Computed values

Within r2SCAN, OsHBr$_6$ (C2/m) (under 2 GPa) is found to have a magnetic moment per atom of 0.00 Bohr magnetons per atom.

Y$_2$PdRh (P4/mmm) was studied in PBEsol, where its B$_0$ equals 109 GPa.

Y$_2$Cu$_3$Al (Cm) was studied in HSE06 (remark: doubtful: it includes the strain energy of another functional's geometry), where its formation energy per atom equals -0.34 eV/atom.

ScIn$_2$N$_3$ (P-3m1) (biaxial ε$_∥$ = -0.75%, (0001) plane) was studied in PBEsol0, where its calculated lowest direct bandgap equals 2.891 eV.

Within r²SCAN+SOC, Hf$_2$Mo$_2$CN$_2$ (Imm2) (cell parameters taken from Hf$_2$Nb$_2$CN$_2$) is found to have a D(E) averaged from about 0.2 eV below to about 0.2 eV above E$_F$ of 0.459 states/eV per atom.

LiZnAs (lithium zinc arsenide) (P4/nmm) was studied in HSE06, where its formation energy per atom equals -0.55 eV/atom.

Within HSE06, MgNiAgIn (F-43m) is found to have a D(E) averaged from about 0.2 eV below to about 0.2 eV above E$_F$ of 0.290 states/eV per atom, an average Fermi velocity of 11.72 10⁵ m/s, a modulus of rigidity (Hill average) of 33.13 GPa, a Young's modulus (Voigt–Reuss–Hill average) of 88.90 GPa, an elastic stiffness coefficient c$_{11}$ of 112.6 GPa and an elastic stiffness coefficient c$_{12}$ of 84.04 GPa.

BaPbTe$_2$ (R-3m) (cell parameters taken from SrPbTe$_2$) was studied in r2SCAN, where its calculated band gap equals 2.02 eV.

Within r2SCAN, RbKO$_6$ (C2/m) is found to have a cell length a of 7.518 Å, a lattice parameter b of 5.486 Å, a lattice parameter c of 6.591 Å, a ρ of 2.697 g/cc, an average nearest-neighbour interatomic distance of 1.663 Å and an interaxial angle β in the conventional cell of 92.55 °.

Within r2SCAN, Zn3MoO6 (R3) (+2% biaxial strain in the (0001) plane, other dimensions held) (remark: without LO-TO splitting) is found to have a highest-frequency Γ mode without LO–TO splitting of 824 cm^-1.

Within r2SCAN, Hf4CuGa (I422) is found to have a formation energy per atom of -0.26 eV/atom.

Within r2SCAN, InGa2P3 (Cmc21) (+1.2% biaxial strain in the (100) plane) is found to have a distance from phosphorus to the furthest atom in its first coordination sphere of 2.574 Å and a strain along the (100) plane normal of -0.660 %.

LaHfAu$_2$Ga$_2$ (P-6m2) was studied in SCAN+rVV10, where its cell volume per atom equals 20.2 A^3/atom.

Within LAK, Ga$_2$AlPSb$_2$ (Imm2) is found to have a calculated lowest direct bandgap of 1.450 eV.

Within HSE06, InGa$_3$P$_3$As (R3m) (biaxial ε$_∥$ = -1.5%, (0001) plane) is found to have a calculated band gap of 1.19 eV.

Ti$_3$Ga (P6$_3$/mmc) (cell parameters taken from Ti$_3$Sn) was studied in LDA, where its calculated band gap equals 0.00 eV.

SrHfSe3 (P-1) was studied in HSE06, where its ρ equals 5.832 g/cc, its average nearest-neighbour interatomic distance equals 2.754 Å, its cell length a equals 6.536 Å, its lattice parameter b equals 7.076 Å, its lattice parameter c equals 7.184 Å and its average nearest-neighbor distance at the 9-coordinate Sr site equals 3.487 Å.

CaSc$_2$ZrO$_6$ (R3) (+2.4% shear, axes [11-20] and [0001]) was studied in r2SCAN, where its lowest ω$_{opt}$(Γ) (< 0 if imaginary) equals 175.0 cm^-1, its mean clamped-ion dielectric constant equals 4.173 and its directionally averaged long-wavelength refractive index equals 2.043.

WMoRuPt (Ama2) (cell parameters taken from NbMoRuPt) was studied in SG4, where its D(E) averaged from about 0.2 eV below to about 0.2 eV above E$_F$ equals 0.744 states/eV per atom.

Within LDA (VWN), NiAg5 (Cmmm) (-0.75% biaxial strain in the (001) plane) is found to have a D(E) averaged from about 0.2 eV below to about 0.2 eV above E$_F$ of 0.398 states/eV per atom.

Within r2SCAN, SrZn$_4$ (I4/mmm) is found to have a D(E) averaged from about 0.2 eV below to about 0.2 eV above E$_F$ of 0.340 states/eV per atom, a direction-averaged Drude plasma frequency of 5.905 eV, an intraband plasma energy for polarisation parallel to the basal plane of 5.769 eV, a Drude ħω_p (c-axis component) of 6.168 eV, an orientationally averaged ρλ figure of merit of 13.46 10⁻¹⁶ Ω m² and a basal-plane ρλ of 14.09 10⁻¹⁶ Ω m².

When LaIrGe3 (I4mm) is measured, a = 4.434 Å (single crystal, 300 K, single-crystal X-ray diffraction). LaIrGe$_3$ (I4mm) was studied in r2SCAN, where its ρ equals 9.122 g/cc, its average nearest-neighbour interatomic distance equals 2.595 Å, its cell length a equals 4.449 Å, its lattice parameter c equals 10.10 Å and its average nearest-neighbor distance at the 5-coordinate Ir site equals 2.448 Å.

Within r2SCAN, Y4S3O4 (Amm2) is found to have a cell length a of 8.151 Å, a lattice parameter b of 3.776 Å, a lattice parameter c of 12.08 Å, a ρ of 4.606 g/cc and an average nearest-neighbour interatomic distance of 2.275 Å.

Within HSE06, FeGa$_2$O$_4$ (P-3m1) is found to have a D(E) averaged from about 0.2 eV below to about 0.2 eV above E$_F$ of 0.171 states/eV per atom, a spin polarisation near the Fermi level of -87.42 % and a maximum atom-resolved spin moment of 3.710 Bohr magnetons.